Calculated properties

formula & symmetry & system & theory & remark & result & experiment \\
\hline
Cu2 Hg1 Se4 Sn1 & Pmm2 & - & DFT (r2SCAN) & - & near-Fermi-level density of states (DOS, window half-width ≈ 0.4 eV) 0.162 states/eV per atom; energy per atom referenced to the I-42m atomic arrangement 31.51 meV/atom & - \\
BaLaTi2O5 & P4/mmm & - & DFT (PBEsol) & - & min. optical phonon freq. at Γ (imag. as negative) 92.96 cm^-1 & - \\
As1 Hg1 Sb1 & P4/nmm & - & DFT (PBEsol) & - & near-Fermi-level density of states (DOS, window half-width ≈ 0.2 eV) 0.384 states/eV per atom & - \\
Cu2 Ge1 S4 Zn1 & Ama2 & -1% biaxial strain in the (001) plane & optB88-vdW & - & computed E$_{gap}$ 0.4 eV & unstrained Cu2 Ge1 S4 Zn1 (orthorhombic, Pmn21): band gap 2.2 eV \\
Ba1 Ir1 Sn1 & P4/nmm & on the lattice of BaIrGe & SOGGA & doubtful: it relaxed to a cell whose proportions differ from the given one's by over 8% & near-Fermi-level density of states (DOS, window half-width ≈ 0.2 eV) 0.869 states/eV per atom & - \\
Ag2 Hf1 Mg1 Se4 & I-4 & - & BEEF-vdW & - & θ$_D$ from elastic constants 152.3 K & - \\
Cl1 Ga1 S1 & Amm2 & - & HSE12 & - & computed E$_{gap}$ 4.3 eV & - \\
Al1 Ga7 S3 Se5 & P3m1 & +2.25% biaxial strain in the (0001) plane & rev-vdW-DF2 & - & mean atomic volume 24 A^3/atom & - \\
β-CoB$_4$O$_7$ & - & no spin & DFT (r2SCAN) & doubtful & relative energy (reference: run with ferromagnetic initial moments) 1435 meV per Co atom & - \\
Hf1 S3 & P2$_1$/m & +0.5% uniaxial strain along [010] & HSE06+D3 & - & mean atomic volume 21 A^3/atom & - \\
HfGeW2Si2 & Amm2 & - & TM & doubtful: it includes the strain energy of another functional's geometry & formation energy -0.1 eV atom⁻¹ & - \\
EuMgAl3 & I-4m2 & - & SevenNet-0 (machine-learned potential) & without LO-TO splitting & highest optical phonon frequency at Γ 336 cm^-1 & - \\
Ga1 Mg4 Pt2 Sn1 & P-6m2 & +1% uniaxial strain along [1-100], other dimensions held & hybrid DFT (HSE06) & - & near-Fermi-level density of states (DOS, window half-width ≈ 0.2 eV) 0.147 states/eV per atom & - \\
MnCoPt2Ni2 & P2 & - & DFT (r2SCAN) & - & near-Fermi-level density of states (DOS, window half-width ≈ 0.4 eV) 1.030 states/eV per atom; maximum spin magnetic moment on a single atom 3.702 μB & - \\
Cd1 Hg3 S8 Zn4 & P3m1 & - & DFT (r2SCAN) & - & θ$_D$ from elastic constants 233.8 K & - \\
LaYO3 & R-3 & - & hybrid DFT (HSE06) & - & computed minimum direct band gap 5.970 eV & - \\
B4 N3 Sb1 & Amm2 & - & WC & doubtful: it includes the strain energy of another functional's geometry & formation energy -0.3 eV atom⁻¹ & - \\
Cu2 S2 Si1 Te1 & Imm2 & - & hybrid DFT (HSE06) & - & mean atomic volume 21 A^3/atom & - \\
Mo2Ru3 & P3m1 & - & DFT (r2SCAN) & - & mean atomic volume 14 A^3/atom & - \\
NiCu & P3m1 & at 2 GPa & WC & - & near-Fermi-level density of states (DOS, window half-width ≈ 0.2 eV) 1.133 states/eV per atom; average v$_F$ 2.526 10⁵ m/s; degree of spin polarisation around E$_F$ -59.24 %; maximum spin magnetic moment on a single atom 0.428 μB & - \\
Au1 Cd1 Y4 Zn2 & Pmm2 & - & SOGGA & - & mean atomic volume 23 A^3/atom & - \\
Hf1 O8 Si1 Ti2 & Pmmn & - & DFT (r2SCAN) & - & directional harmonic mean hole mass ⟨1/m$_h$*⟩⁻¹ 2.086 m0; median photon energy of the optical transitions 6.889 eV & - \\
UNBr & P4/nmm & - & HSE06+D3(BJ) & - & mean atomic volume 20 A^3/atom & volume 20.61 Å³/atom (diffraction) \\
Fe1 Ni4 Pt4 Ru1 & P4mm & +1.5% biaxial strain in the (110) plane & mBEEF & - & magnetization M 0.8 μB per atom & - \\
Co6 Pd1 Pt1 & Fm-3m & - & v2-sregTM & - & near-Fermi-level density of states (DOS, window half-width ≈ 0.2 eV) 0.923 states/eV per atom; degree of spin polarisation around E$_F$ -71.47 %; maximum spin magnetic moment on a single atom 1.841 μB & - \\
AgAu2Pb & Cmc21 & -2.25% biaxial strain in the (100) plane, other dimensions held & hybrid DFT (HSE06) & - & near-Fermi-level density of states (DOS, window half-width ≈ 0.2 eV) 0.257 states/eV per atom; strain energy 13.06 meV/atom; avg. in-plane stress (+ = tension) -4.857 GPa & - \\
Ag3 Cd1 & P6$_3$/mmc & +1.5% biaxial strain in the (0001) plane, other dimensions held & vdW-DF & - & near-Fermi-level density of states (DOS, window half-width ≈ 0.2 eV) 0.262 states/eV per atom & - \\
Bi1 P1 Se3 & P2$_1$/m & on the lattice of BiAsSe3 & SCAN+rVV10 & - & computed E$_{gap}$ 0.5 eV & - \\
Rh1 Ta1 & P4/nmm & - & DFT (PBEsol) & - & formation energy -0.4 eV atom⁻¹ & - \\
Ag2 Mg1 S2 Se2 Si1 & C2 & - & PET-MAD-S 1.6 (machine-learned potential) & - & mean atomic volume 23 A^3/atom & - \\
Ag2HgSnS4 & Ama2 & - & SevenNet-l3i5 (machine-learned potential) & - & mean atomic volume 26 A^3/atom & - \\
C1 Mo3 N2 Nb1 & Imm2 & - & PET-OMat-S (machine-learned potential) & - & Hill shear modulus 120.8 GPa; Young's modulus E in the Hill approximation 319.4 GPa; isotropic Poisson ratio (VRH) 0.322; aggregate compressional wave velocity V$_P$ 7.265 km s⁻¹; transverse acoustic velocity v$_T$ in polycrystalline form 3.720 km s⁻¹; θ$_D$ from elastic constants 550.7 K & - \\